crystal	symmetry	case	functional	remark	result	experiment
GaBAs2	No. 115	under biaxial strain of -1% in the (001) plane	DFT (LDA)	doubtful: the gap is so narrow that the bands may be crossed or inverted	computed band gap 0.09 eV	-
hcp Ag	-	under 3 GPa	DFT-PBEsol	-	lowest zone-centre optic mode frequency (negative when imaginary) 72.45 cm-1; phonon-induced electrical resistivity parallel to the basal plane at 300 K 1.842 uOhm cm; phonon-limited resistivity along the c axis at 300 K 1.775 uOhm cm; EPC constant λ 0.136; average distance an electron travels between collisions at 300 K 47.53 nm	Ag (Fm-3m) at ambient pressure: resistivity 1.59 μΩ cm (DC), resistivity 1.59 μΩ cm (bulk), electron–phonon coupling constant 0.1 (point-contact (transport-like) lambda, free-electron model, point-contact spectroscopy)
KCdP	No. 129	-	DFT (LDA)	doubtful	reciprocal of the direction-averaged inverse hole effective mass 0.474 m₀	-
anti-NiAs-type NbN	-	-	DFT-r2SCAN	-	N(E) within ~0.2 eV of E_F 0.174 states/eV per atom; average electron speed at the Fermi level 4.590 10⁵ m/s	-
W	-	under biaxial strain of +1% in the (111) plane	GFN1-xTB (tight binding)	-	E_strained − E_unstrained 5.898 meV/atom; average in-plane normal stress (+ tensile, − compressive) 5.264 GPa	-
MgCd2S3	I-4m2	on the lattice of MgZn2S3	HSE06@PBE	-	computed minimum direct energy gap 3.201 eV	-
CuAu-ordered InGaP2	-	-	HSE06@PBE	-	computed minimum direct energy gap 1.743 eV	Ga0.5In0.5P (alloy, F-43m): band gap 1.9 eV (298 K, direct, random alloy (disordered Ga/In))
cubic Mg2Sn	-	under biaxial strain of +1% in the (001) plane	DFT-PBEsol	-	crystal density 3.576 g cm⁻³; mean nearest-neighbour distance 2.933 Å; shortest Mg nearest-neighbour distance 2.933 Å; longest Mg bond length in the first coordination shell 2.933 Å; relative change in the (001) interplanar spacing -0.762 %	unstrained Mg2Sn (antifluorite, Fm-3m): density 3.6 g/cm³
Mg2Ag2BiSb	No. 115	-	DFT-r2SCAN	-	N(E) within ~0.4 eV of E_F 0.147 states/eV per atom	-
gahnite (ZnAl2O4)	-	uniaxial strain ε = +2.4% along [001]	rigid-ion Morse (force field)	-	E_strained − E_unstrained 2.342 meV/atom; uniaxial stress (tension positive) 3.437 GPa	-
tetragonal BaNi2As2	I4/mmm	-	DFT-PBEsol	-	computed band gap 0.00 eV	band gap 0 eV (metallic, no gap)
brucite MgH2O2	-	-	DFT (LDA)	-	average volume per atom 7.4 Å³ per atom	volume 8.20 Å³/atom (diffraction)
InI	No. 63	under 4 GPa	DFT-PBEsol	-	effective mass of electrons 0.13 m₀	-
rock-salt SrS	Fm-3m	+3% biaxial strain in the (111) plane	DFT (LDA)	-	computed band gap 2.07 eV	unstrained SrS (rock salt, Fm-3m): band gap 4.3 eV (indirect)
rock-salt ZrC	-	-	DFT-r2SCAN	-	electrical resistivity at 300 K 18.1 uOhm cm	resistivity 42 μΩ cm (298 K)
CuPt-ordered InAlP2	R3m	-	TPSS	-	average volume per atom 23.3 Å³ per atom	-